First-principles data

r²SCAN on r²SCAN+rVV10 geometries run on unsupported 8-cation-layer (011) slab cleaved from ferroelectric o-ZrO2 (Pca21), c as polar axis, both surfaces NH-substituted (1 NH for 1 O per 38 Å² on each), P+ and P− faces as cut (remark: not checked against measurements; the film left that phase as it relaxed, and what it became depends on the search) finished: surface excess energy per unit area, averaged over the top and bottom surfaces and referenced to the crystal and free NH3 and H2O at 0 K = 1.828 J/m2, E − E_ref (ref.: bulk monoclinic P21/c with isolated NH3 and H2O at 0 K) = 589.5 meV per cation
r²SCAN ΔSCF on r²SCAN+rVV10 geometries run on clean TiN(100) surface, C atom (bonded to 3 H and N; one of 10 alike) of intact adsorbed Ta(NMe2)5, surface coverage 0.86 nm⁻² (remark: not checked against measurements; the hole is probably overscreened in this small cell) finished: C 1s binding energy shift relative to C bonded to 3 H and N in gas-phase Ta(NMe2)5, with the work function of the adsorbate-free surface added = -1.76 eV, final-state (screening) part of the C 1s shift (relative to C bonded to 3 H and N in gaseous Ta(NMe2)5, after adding the adsorbate-free surface's work function) = -1.93 eV
r²SCAN run on a-InGaZnO4 model prepared by cooling at 270 K/ps, In atom (with a share of the trapped electrons; neighbours O at 2.08, 2.10 and 2.23 Å; nearest metal Zn at 2.66 Å; 1.57 Å from the defect) at an O vacancy holding one H (charge -1; as H on metal; the missing O was bonded to 1 In and 3 Zn; nearest metals In at 1.6 Å, In at 1.8 Å, Zn at 2.0 Å, Zn at 3.6 Å and In at 3.9 Å) (remark: such values missed their lab check, which had only other elements; a learned potential made the glass; metals trap two of the electrons, and in HSE06 such forms are almost never as stable as charge +1; includes a lasting rearrangement of the glass) finished: ¹¹⁵In nuclear quadrupole coupling constant (C_Q) = 333 MHz, electric field gradient asymmetry parameter = 0.83
r²SCAN run on 3C-SiC in F-43m, interstitial Cl, charge +1 finished: on-site force constant of Cl along the softest direction = 6.0 eV/Å², middle eigenvalue of the on-site force-constant matrix of Cl = 21.5 eV/Å², largest eigenvalue of the on-site force-constant matrix of Cl = 56.3 eV/Å²
transition-state theory on HSE06-D3(BJ)//r²SCAN+rVV10 run on methylated amorphous SiO2 as a model for SiOCH, with 2.8 Si–CH3 nm⁻² and 1.4 OH nm⁻², tris(dimethylamino)(methyl)silane adsorbed, 1.45 nm² periodic slab model (remark: not checked against measurements; one patch of a glass that a learned potential made; the slab may have a lower form) finished: molecular desorption activation energy from the local Arrhenius slope at 250 °C = 0.84 eV, base-10 logarithm of the rate constant for desorption of the intact molecule in s⁻¹ at 150 °C = 8.4, base-10 logarithm of the rate constant for desorption of the intact molecule in s⁻¹ at 250 °C = 10.3, base-10 logarithm of the rate constant for desorption of the intact molecule in s⁻¹ at 350 °C = 11.6, base-10 logarithm of the rate constant for desorption of the intact molecule in s⁻¹ at 450 °C = 12.5
rev-vdW-DF2 run on adsorbed layer of CO on Si-terminated Mo5Si3(110), periodic surface cell of 1.01 square nanometres (remark: not checked against measurements; a forced packing, past saturation) finished: ΔE_ads per adsorbate (mean, 12.9 nm^-2, negative = exothermic) = -0.77 eV, ΔE_ads per adsorbate (mean, 14.9 nm^-2, negative = exothermic) = -0.61 eV
LAK + Landauer transport run on Ru substituting for Al at the Σ3 (112)[1-10] symmetric tilt grain boundary in CsCl-type NiAl, solute coverage 4.98 atoms/nm² (remark: the same calculation in r2SCAN missed its lab check on pure metals' clean boundaries; a lower, rearranged form isn't counted; the solute changed the boundary's structure; may not be converged) finished: ΔγGB (specific resistance change from the clean GB) = 0.734 fΩ m², specific resistance = 1.04 fΩ m², average electron reflection coefficient = 52.1 %, conductance per area from the Landauer formula = 0.5011 ×10¹⁵ S/m²
r²SCAN on HSE06 geometries run on bixbyite In2O3 in Ia-3, Mg–F defect pair (Mg_In–F_O), +1 charge state, spin-1/2, at the In site with 6 O neighbors at an average distance of 2.18 Å, near-C1 symmetry finished: sum of F atomic spin populations = 0.00 electrons, sum of In atomic spin populations = -0.03 electrons, sum of Mg atomic spin populations = 0.00 electrons, sum of O atomic spin populations = 1.03 electrons
r²SCAN+rVV10 run on perovskite SrTiO3 with 1 Zr for Ti in 4 formula units, (001) film at +3% biaxial strain, space group P1, pseudocubic axes a ≤ b (remark: not checked against measurements; for one orientation of the dopants; its symmetry isn't settled) finished: a-axis lattice constant = 4.071 Å, unit cell parameter b = 4.071 Å, unit cell parameter c = 3.864 Å, V per formula unit = 64.06 Å^3, average M–X–M angle between connected octahedra = 164.7 degrees, largest cell-angle deviation Δθ_max from 90° = 0.1 degrees
CCSD(T)//ωB97X-D3(BJ) run on the gas-phase dissociative electron attachment e⁻ + SO2I2 → SOI2⁻ + O (remark: not checked against measurements) finished: 0 K thermochemical threshold energy = 1.20 eV
RPBE//rev-vdW-DF2 run on reaction MoCp(CO)2* → Mo(CO)2* + (Cp)* on Mo(110) (remark: a much lower path may exist; DFT didn't follow the whole path) finished: transition-state energy relative to the adsorbed reactant = 2.12 eV
PBE0-D3(BJ)/SMD//B3LYP-D4 run on hydrolysis of the Ge–H bond in the germanium cluster model Ge(GeH3)(OH)2–H in aqueous solution, 3 additional explicit water molecules, pure water, associative mechanism (remark: this method missed its lab check; the change with temperature is unreliable; ωB97M-V's barriers for Ge and SiGe are far above those from measured etch rates) finished: log10 of the per-bond transition state theory rate in s⁻¹ at 80 °C in pure H2O = -8.4, log10 of the per-bond transition state theory rate in s⁻¹ at 160 °C in pure H2O = -6.1
r²SCAN + Landauer transport run on hcp Ru(0001) / 14.7 O atoms per nm² / CsCl-type NiAl(110) junction, bottom-up, matched 13:7 in-plane cells, ≤ 1.1% lattice strain, aligned close-packed directions (remark: this method missed its lab check on sharp joins of pure metals; an idealized interface; a lower structure may exist) finished: specific resistance = 2.78 fΩ m², mean electron reflectivity seen from the lower Ru = 83.4 %, mean electron reflection probability, upper NiAl side = 72.7 %, conductance per area from the Landauer formula = 0.2810 ×10¹⁵ S/m²
ωB97X-D3(BJ) run on gaseous HfClBr⁺, doublet, cation of: bromochlorohafnium finished: mode 1 harmonic frequency (3 modes sorted low to high) = 85 cm-1, mode 2 harmonic frequency (3 modes sorted low to high) = 315 cm-1, mode 3 harmonic frequency (3 modes sorted low to high) = 453 cm-1
DD-PBE0 run on an interstitial O2 molecule in amorphous Ga2O3, at a site beside a void where it rests at charge 0 as a triplet O2 molecule, with O bonded to no metal, and O bonded to no metal (remark: a learned potential made the glass; not checked against measurements, and a related check on crystals missed; one site in one model) finished: correlation energy U = -1.52 eV
rev-vdW-DF2 run on acac adsorbed on Ir(111), acac: acetylacetonate finished: total net Bader charge summed over the adsorbate atoms = -0.57 e, work function change upon adsorption at one adsorbate per 1.03 nm² = -1.13 eV, largest harmonic frequency of the adsorbed species = 3060 cm-1
r²SCAN run on B at the coincidence interface of Ru(0001) with Al-terminated α-Al2O3(0001), 1 solute per 0.76 nm², 3:1 surface unit cell match, twist angle 30°, Al2O3 strain -1.6% and -1.6% (remark: not checked against measurements; an idealized interface, with no sites tried inside the Al2O3; the cell's two interfaces act on each other across the thin layer; a lower structure may exist) finished: free-surface segregation energy from an interstitial site in bulk Ru (negative if bound), solute on the Ru fracture surface = -1.21 eV
transition-state theory on r²SCAN+rVV10 run on a-Si:H supercell of composition H12Si108 (hydrogen atomic fraction 10%), reaction Si-Si + H2 → Si-H + H-Si of one molecule with one Si-Si bond, Si bonded to 4 Si is attacked and Si bonded to 4 Si leaves, its back bonds at 93°, 104° and 139° to the one 2.34 Å bond chosen for a low TS (remark: not checked against measurements; a learned potential made the glass; other bonds change too; may be several orders of magnitude too high; the highest of 3 saddles; rough, as the saddle's unstable mode wasn't resolved; no tunnelling or back reaction) finished: decadic logarithm of the rate coefficient in s⁻¹ for a molecule in the site neighbouring the bond at 25 °C = 2.5
rev-vdW-DF2 run on Zn(C2H5)F adsorbed on Ru(0001) finished: minimum adsorbate–surface Zn–Ru distance = 2.72 Å, minimum adsorbate–surface F–Ru distance = 2.12 Å, Zn–C bond length in the adsorbate = 1.98 Å, maximum C–H bond distance in the adsorbate = 1.12 Å, intra-adsorbate C–C bond length = 1.52 Å, Zn–F bond length in the adsorbate = 2.00 Å
DLPNO-CCSD(T)/CBS//B3LYP-D4 plus ωB97M-V/SMD solvation run on the aqueous cleavage of the Si-N bond of Si(NH2)2F-NHSiH3 (a cluster model of silicon nitride) by F⁻, 2 further explicit waters, etchant at 1 mol/L, associative path (remark: this method missed its lab check; in ωB97M-V/SMD it lies below a neighboring minimum, so is no barrier from that side) finished: relative Gibbs energy of TS4 (hydrogen transfer, 25 °C, separated reactants taken as zero) = 53.9 kJ mol⁻¹
r²SCAN run on Al2O3 in R-3c, corundum structure, uniaxial compression along [0001], all other stress components relaxed finished: elastic modulus E in the small-strain limit = 465 GPa
r²SCAN run on the bcc Mo(110) / R-3m CaSi2(11-20) junction, listed from the bottom up, matched at 10:1 surface cells, strained by up to 1.4%, each crystal's close-packed rows turned from the last one's by 1° (remark: an idealized interface) finished: interplanar distance across the Mo/CaSi2 interface (Mo lower, CaSi2 upper) = 2.15 Å, minimum Mo-Si interatomic distance, lower Mo to upper CaSi2 = 2.51 Å, minimum Mo-Ca interatomic distance, lower Mo to upper CaSi2 = 3.01 Å
rev-vdW-DF2 run on α-Zn3P2 finished: cell volume per atom = 18.7 Å³ per atom; vs measured: volume 18.59 Å³/atom (diffraction)
DD-RSH-CAM run on zinc-blende ZnSe in F-43m, P on Se's site (remark: a lower state may be missing; this method missed its lab check on levels) finished: FWHM at 300 K of the luminescence from electron capture by a centre of charge 0 = 0.37 eV